First-principles data

Formula	Space group	System	Method	Remark	Result	experiment
W2MoS6	-	two-dimensional (2D) nanosheet	DFT-PBE	-	calculated widest DOS gap near the Fermi level EF 1.845 eV; calculated energy gap between occupied and unoccupied states 1.845 eV	-
GaB2N3	Imm2	O substituting for N (3-fold site), 1 in 15	DFT-r2SCAN	-	calculated widest DOS gap near the Fermi level EF 2.844 eV; calculated energy gap between occupied and unoccupied states 0.000 eV	-
W2S3Se	P-6m2	-	DFT-PBE	-	calculated widest DOS gap near the Fermi level EF 0.505 eV; calculated energy gap between occupied and unoccupied states 0.505 eV	-
ZnCl2	P4_2/nmc, No. 137	-	HSE06@PBE	-	calculated widest DOS gap near the Fermi level EF 5.243 eV; calculated energy gap between occupied and unoccupied states 5.243 eV	-
Mg3Zn4S6Se	P1, No. 1	neutral V_Mg (site 1 of 3), 28-atom cell	DFT-HSE06	doubtful: the moment doesn't fit the electron count, so bands are partly filled on this k-mesh	calculated widest DOS gap near the Fermi level EF 2.835 eV; calculated energy gap between occupied and unoccupied states 0.000 eV; total spin magnetic moment of the cell 1 μB; largest on-site spin moment 0.327 μB	-
CdI2	-	Tl_Cd in a sheet, 1 in 12	DFT-HSE06	-	calculated widest DOS gap near the Fermi level EF 2.081 eV; calculated energy gap between occupied and unoccupied states 0.607 eV; total spin magnetic moment of the cell 1 μB; largest on-site spin moment 0.257 μB	-
ordered Ga0.25Al0.75N	Pm, No. 6	O_N (site 2 of 4), 1 in 16	HSEsol	-	calculated widest DOS gap near the Fermi level EF 3.098 eV; calculated energy gap between occupied and unoccupied states 0.602 eV; total spin magnetic moment of the cell 0.988 μB; largest on-site spin moment 0.126 μB	Ga0.25Al0.75N (alloy, wurtzite, P63mc): band gap 5.25 eV (film, 300 K, deep-UV photoluminescence)
ordered Mg0.5Zn0.5Te	R3m, No. 160	Li_Zn, 1 in 7	DFT-PBEsol	-	calculated widest DOS gap near the Fermi level EF 1.568 eV; calculated energy gap between occupied and unoccupied states 0.000 eV	-